- AlScY$_{2}$N$_{4}$ (I4/mmm): SevenNet-l3i5 (machine-learned potential) average volume per atom 12.8 Å3/atom
- Zr3TiO8 (C222), -0.75% biaxial strain in the (100) plane: rigid-ion Morse (force field) average volume per atom 13.5 Å3/atom
- GePbCSn (P-4m2), -2.4% (001) biaxial strain: DFT (PBE) average volume per atom 23.7 Å3/atom
- W2AlN3 (P3m1): PET-OMAD-S (machine-learned potential) average volume per atom 11.2 Å3/atom
- 4H-SiC, initial structure: P63mc, variant 2: r²SCAN+D3(BJ) average volume per atom 10.2 Å3/atom [measured: SiC (R3m): volume 10.33 Å³/atom (diffraction)]
- Sn$_{3}$In$_{3}$Lu$_{2}$ (Pmm2): PET-OMAD-S (machine-learned potential) average volume per atom 24.0 Å3/atom
- Mg4SSeTe2 (R3m): DFT (PBEsol) average volume per atom 28.6 Å3/atom
- alpha-quartz GeO2 (P3121): rigid-ion Morse (force field) average volume per atom 16.6 Å3/atom [measured: volume 13.53 Å³/atom (diffraction)]
- CdZn3O4 (P3m1): DFT (PBEsol) average volume per atom 12.8 Å3/atom
- TaNb3Bi4 (Pmm2): PBE+rVV10L average volume per atom 23.1 Å3/atom
- SnGe (P6$_{3}$mc): AM05 average volume per atom 28.9 Å3/atom
- Pb2FeTaO6 (Fm-3m), +1% uniaxial strain along [111]: DFT (PBEsol) (remark: not the ground state) average volume per atom 12.7 Å3/atom
- Zr$_{4}$HfCN$_{4}$ (R-3m), +1.5% uniaxial strain parallel to [0001]: PET-OMAD-S (machine-learned potential) average volume per atom 12.0 Å3/atom
- IrLaRbO$_{4}$ (I4mm): DFT (PBE) average volume per atom 14.5 Å3/atom
- CoSi$_{2}$ (I4/mmm): r2SCAN meta-GGA average volume per atom 11.7 Å3/atom [measured: CoSi2 (Fm-3m): volume 12.87 Å³/atom (diffraction)]
- hexagonal Na$_{3}$Sb: DFT (PBEsol) average volume per atom 28.8 Å3/atom [measured: volume 29.48 Å³/atom (diffraction)]
- Zr4Mo2BN (P-3m1): PET-OMat-S (machine-learned potential) average volume per atom 16.5 Å3/atom
- InScC$_{3}$N$_{6}$ (R3c): r2SCAN meta-GGA average volume per atom 13.8 Å3/atom
- SrO$_{2}$ (I4/mmm): DFT (PBEsol) average volume per atom 13.6 Å3/atom [measured: volume 13.76 Å³/atom (diffraction)]
- body-centered cubic Nb: PET-OMat-S (machine-learned potential) average volume per atom 18.3 Å3/atom [measured: volume 18.56 Å³/atom (diffraction)]
- wurtzite InN (P63mc), +1.6% uniaxial strain along [0001]: SevenNet-0 (machine-learned potential) average volume per atom 16.2 Å3/atom [measured: unstrained InN (P63mc): volume 15.39 Å³/atom (diffraction)]
- Sn$_{2}$LaKO$_{6}$ (P4/mmm), +1.6% (001) biaxial strain: PET-OMat-S (machine-learned potential) average volume per atom 14.2 Å3/atom
- VCoSi (F-43m): PET-OMat-S (machine-learned potential) average volume per atom 13.3 Å3/atom [measured: VCoSi (Pnma): volume 12.23 Å³/atom (293 K, diffraction)]
- Al$_{4}$SbAs$_{2}$P (P-42m): DFT (PBE) average volume per atom 24.4 Å3/atom